{"compound": "CsLiMoO4", "space_group": "F-43m", "method": "r2SCAN shifted to the HSE06 gap", "refractive index extrapolated to infinite wavelength": 1.68, "high-frequency dielectric constant": 2.84, "refractive index at 589 nm": 1.71, "Abbe number V_d": 35, "E_onset (direct absorption, α = 1/μm) [eV]": 6.12, "theoretical absorption onset energy minus bandgap [eV]": 0.14, "experiment": "electronic permittivity = 2.468 (cubic, point group -43m, single crystal, prism coupling with Sellmeier fit)"}
{"compound": "Ca4YIn5", "space_group": "P4/mmm", "method": "r2SCAN", "C11 [GPa]": 55.7, "C12 [GPa]": 34.6, "C13 [GPa]": 35.0, "C33 [GPa]": 53.9, "C44 [GPa]": 41.5, "C66 [GPa]": 43.1}
{"compound": "Hf2WPd", "space_group": "P4/mmm", "method": "r2SCAN", "volume-normalized absorption cross section of a small nanosphere in water (400–700 nm) [μm²/μm³]": 14, "volume-normalized absorption cross section of a small nanosphere in water (700–1350 nm) [μm²/μm³]": 5.7}
{"compound": "Ta3O7F", "space_group": "Cmmm", "method": "r2SCAN shifted to the HSE06 gap", "index of refraction along a at a wavelength of 589 nm": 2.13, "index of refraction along b at a wavelength of 589 nm": 2.31, "refractive index along the c axis at 589 nm": 2.27}